| Formula | Space group | Case | Method | Result | observed |
|---|---|---|---|---|---|
| NH4La(SO4)2 | #11 | - | r2SCAN shifted to the HSE06 gap | refractive index at 589 nm for light polarized at 14° to a 1.61; refractive index n along [010] at λ = 589 nm 1.61; refractive index n for 589 nm light polarised at 22° to the c axis 1.62 | NH4La(SO4)2 (phase not stated): refractive index = 1.655 (least principal value) |
| In2NbCl4F2 | #12 | - | r2SCAN+rVV10 shifted to the HSE06 gap | theoretical offset of the absorption onset above the band gap 0.11 eV; lowest photon energy with direct absorption coefficient α_dir ≥ 10 μm⁻¹ 4.17 eV; optical absorption coefficient for vertical transitions at a wavelength of 589 nm 0.00 per μm; theoretical maximum power conversion efficiency of a 0.5 μm thick solar cell from direct absorption 8.2 % | - |
| SiO2 | C2221 | - | GW (G0W0@r2SCAN) | theoretical direct band gap 9.58 eV; Z factor at the valence band edge 0.82; QP renormalization factor Z_CBM 0.89 | SiO2 (P42/mnm): optical gap = 8.75 eV (single crystal, 290 K, optical absorption threshold) |
| CaMg2I6 | #12 | - | r2SCAN+rVV10 | m*h (∥ [10−1]) 0.51 m₀; b-axis hole effective mass 2.4 m₀; effective mass of holes in a direction inclined at 24° to [101] 2.6 m₀ | - |
| Ruddlesden–Popper Sr3Ru2O7 | #68 | - | r2SCAN | 4d-projected electron count per Ru site in the occupied bands 5.9; centre of gravity of the occupied Ru 4d states with respect to the Fermi energy -4.25 eV; 2p-projected electron count per O site in the occupied bands 5.1; centre of gravity of the occupied O 2p states with respect to the Fermi energy -4.36 eV | - |
| SrAg5Ge2 | #71 | - | r2SCAN | Bader volume averaged over Sr sites 19.9 Å^3; Bader volume averaged over Ag sites 20.8 Å^3; Bader volume averaged over Ge sites 20.4 Å^3 | - |
| C12H14BiBr5N2 | #14 | - | r2SCAN+rVV10 | K0 16 GPa | - |
| SrLa2Co3O9 | #15 | - | r2SCAN+U | elastic modulus c46 -17.3 GPa | - |
| BiPdIrO6 | #102 | - | r2SCAN | Drude plasma energy ħΩ_p 2.00 eV; rms band velocity at the Fermi level 2.68 ×10⁵ m/s; figure of merit ρ0λ 38.7 ×10⁻¹⁶ Ω m²; lowest plasma frequency ωp 0.86 eV; plasma frequency along the direction where it is highest 2.38 eV; product of bulk resistivity and mean free path (ρ0λ) along the optimal axis 28.1 ×10⁻¹⁶ Ω m² | - |
| SrMn4Cm3O12 | #6 | - | HSE06 | theoretical band gap 0.00 eV | - |
| CeInOSe2 | #129 | - | r2SCAN | magnetization M 0.00 Bohr magnetons per atom | - |
| V2P4S13 | #2 | - | r2SCAN+rVV10 | elastic modulus c45 -1.0 GPa; elastic modulus c46 8.0 GPa; elastic modulus c56 -1.0 GPa | - |
| LaZnIn3 | #119 | - | r2SCAN | D(EF) 0.28 per eV per atom | - |
| Mg6Pt2Ga | #71 | - | r2SCAN | shortest Pt–Ga distance 2.47 Å; shortest Mg–Pt distance 2.62 Å; shortest Mg–Ga distance 2.99 Å | - |
| Ce2CmO6 | P-3m1 | - | r2SCAN | imaginary dielectric function ε2 (interband only) at 3 eV 7.0; imaginary dielectric function ε2 (interband only) at 5 eV 3.4 | - |
| GdPt2Ge2 | P4/nmm | 155Gd Mössbauer spectrum | r2SCAN | Gd Mössbauer isomer shift with respect to a source in SmPd3 0.69 mm/s; electric quadrupole interaction parameter eQV_zz for gadolinium 1.54 mm/s; gadolinium electric field gradient (Vzz) 3.50 ×10²¹ V/m²; η of the EFG at Gd 0.25 | - |